With AM05, we obtain for SrPdGa3 (I4mm, #107) a density of states within about 0.2 eV of the Fermi energy of 0.421 states/eV per atom. With DFT (PBEsol), we obtain for cubic perovskite RbMgCl3 an average electronic part of the relative permittivity of 2.923, a long-wavelength index of refraction (isotropic average) of 1.710 and a birefringence (n_e − n_o) of 0.000. In experiments on unstrained KNbO3 (R3m), the highest zone-centre phonon is 600 cm⁻¹ (A1(TO) frequency). With PET-OMAD-S+D3(BJ) (machine-learned potential), we obtain for rhombohedral KNbO3 (R3m, #160) (uniaxially strained by +0.5% along [1-100]) (remark: doubtful: the cells may differ in a second way, such as a distortion that only some of them made, so their differences needn't come from the stated change; without LO-TO splitting) a top zone-centre optical mode of 556 cm⁻¹. Calculations on Mo2Cr3Fe (R-3m, #166) (uniaxially strained by +1.5% along [11-20]) with hybrid DFT (HSE06) yield a lowest zone-centre optic mode frequency (negative when imaginary) of 93.22 cm⁻¹. With optB88-vdW, we obtain for RbCaCl3 (Pm-3m) a V/N of 30.5 Å³ per atom. Calculations on WZ InP (shear strain of +1.5% between the [11-20] and [0001] directions) with GFN1-xTB (tight binding) yield a strain-induced change in total energy of 0.380 meV/atom and a shear stress component of 0.303 GPa. With DFT (PBEsol), we obtain for GaSi5 (P-6m2, #187) (with the lattice vectors of GaAl5) a bulk resistivity × MFP, c direction of 7.343 10⁻¹⁶ Ω m². With hybrid DFT (HSE06), we obtain for Mg2HgO3 (P4_2/mmc, #131) a calculated E_g of 1.94 eV. With GAM, we obtain for RbBe4As3 (P4/mmm, #123) a B_0 of 44 GPa. With DFT (PBEsol), we obtain for RbZnP (P4/nmm, #129) (remark: doubtful: the gap is so narrow that the bands may be crossed or inverted) a calculated E_g of 0.13 eV. Calculations on BaScGeF (P4/nmm) with DFT (r2SCAN) yield a lowest zone-centre optic mode frequency (negative when imaginary) of 52.34 cm⁻¹. Calculations on CaMg3Se4 (Cm, #8) (at 1 gigapascals) with DFT (r2SCAN) yield an a-axis length of 13.83 Å, a b-axis length of 4.545 Å, a c lattice constant of 8.108 Å, a mass density of 3.450 g/cm3, an average distance from each atom to its closest neighbor of 2.630 Å and a shortest bond length from Mg to its first coordination sphere of 2.533 Å. With DFT (PBEsol), we obtain for Mg6LaTi (P4/mmm, #123) (remark: not the ground state) a net magnetization of 0.11 Bohr magnetons per atom. With HLE16, we obtain for Be2ZnHgS4 (P-42m, #111) a calculated E_g of 2.83 eV. With hybrid DFT (HSE06), we obtain for WGe2 (I4/mmm) (+0.75% uniaxial strain along [100]) a lowest zone-centre optic mode frequency (negative when imaginary) of 164.9 cm⁻¹. With DFT (r2SCAN), we obtain for Sc2TeS (R-3m) (on the lattice of Y2TeS) a density of states within about 0.2 eV of the Fermi energy of 0.533 states/eV per atom, an average Fermi velocity of 2.344 10⁵ m/s, a ħω_p (directional average) of 1.606 eV, an intraband plasma energy for polarisation parallel to the basal plane of 1.902 eV, a mean ρ_0 × λ over crystal directions of 65.50 10⁻¹⁶ Ω m² and a ρ_0λ within the basal plane of 46.83 10⁻¹⁶ Ω m². Calculations on Mg2InGa (P4/mmm, #123) with SG4 yield a V/N of 20.4 Å³ per atom. Experimentally, unstrained ZnS (2H, P63mc) has a band gap of 3.91 eV (2 K, gap at Gamma). With optB88-vdW, we obtain for wurtzite ZnS (P6_3mc, #186) (uniaxially strained by -1.6% along [11-20]) a calculated E_g of 2.11 eV. With DFT (r2SCAN), we obtain for MgZnCl4 (I-4, #82) an average electronic part of the relative permittivity of 2.553, a long-wavelength index of refraction (isotropic average) of 1.598 and a birefringence (n_e − n_o) of 0.019. Calculations on Al6P5As (C222, #21) (uniaxially strained by +0.8% along [010]) with BEEF-vdW yield a V/N of 21.3 Å³ per atom. Calculations on TiSn3O8 (Immm, #71) with PET-MAD-S 1.6 (machine-learned potential) yield a V/N of 11.7 Å³ per atom. With hybrid DFT (HSE06), we obtain for CuIn2 (I4/mcm, #140) (with the lattice vectors of AuIn2) a calculated E_g of 0.00 eV. Calculations on CsLiCu2Br4 (I222, #23) (uniaxially strained by +1% along [100]) with MACE-MPA-0+D3(BJ) (machine-learned potential) yield a strain-induced change in total energy of 0.162 meV/atom and a σ (uniaxial, tension positive) of 0.164 GPa. Calculations on Hg3ZnS2Se2 (Cmm2, #35) with B1WC yield a calculated minimum vertical band gap of 0.614 eV.